DFT results

## MgGe3Se6 (space group R3)
HSE06 results
theoretical least direct gap: 1.10 eV

## ZnTi2MoO8 (space group P2/c)
r²SCANh results
theoretical least direct gap: 3.64 eV
density: 5.09 g/cm³

## carbon (space group Fd-3m)
HSE06 results
theoretical least direct gap: 7.01 eV
lab value: smallest direct gap = 7.12 eV (diamond, onset of direct absorption, natural diamond, optical absorption)

## stannite Cu2ZnGeS4 (space group I-42m)
HSE06 results
theoretical least direct gap: 1.64 eV
lab value: band gap = 2.25 eV (stannite, 300 K, direct)

## Bi2Ge4Se7 (space group Cm)
HSE06 results
theoretical least direct gap: 0.60 eV

## Na2PdH4 (space group I4/mmm)
HSE06 results
theoretical least direct gap: 3.47 eV

## Sr2Sb2O5 (space group P2_1/m)
HSE06 results
theoretical least direct gap: 3.22 eV
theoretical band gap with spin-orbit coupling: 3.08 eV

## Li2GeSe3 (space group Cmc2_1)
HSE06 results
theoretical least direct gap: 2.89 eV
theoretical band gap with spin-orbit coupling: 2.48 eV

## TlBiSe4 (space group P4/nbm)
HSE06 results
theoretical least direct gap: 0.79 eV

## Ba3Y4O9 (space group R32)
HSE06 results
theoretical least direct gap: 4.79 eV
lab value: Ba3Y4O9 (R3): band gap = 5.59 eV (powder, diffuse reflectance)

## Li2CaSn2Te4 (space group R-3m)
HSE06 results
theoretical least direct gap: 1.57 eV

## NdAsSe (space group Pnma)
HSE06 results
remark: 4f levels left out
theoretical least direct gap: 0.96 eV
theoretical band gap with spin-orbit coupling: 0.51 eV

## TlCuO (space group C2/c)
r²SCANh results
theoretical least direct gap: 1.57 eV
theoretical band gap with spin-orbit coupling: 1.30 eV
density: 8.05 g/cm³
energy above competing phases: 13 meV/atom

## InSe2 (space group C2/m)
HSE06 results
theoretical least direct gap: 1.19 eV

## Zn(OH)2·H2O (space group P31c)
HSE06 results
theoretical least direct gap: 5.39 eV

## ScNb3O6 (space group R32)
HSE06 results
theoretical least direct gap: 2.13 eV
theoretical band gap with spin-orbit coupling: 1.73 eV
density: 5.87 g/cm³
energy above competing phases: 18 meV/atom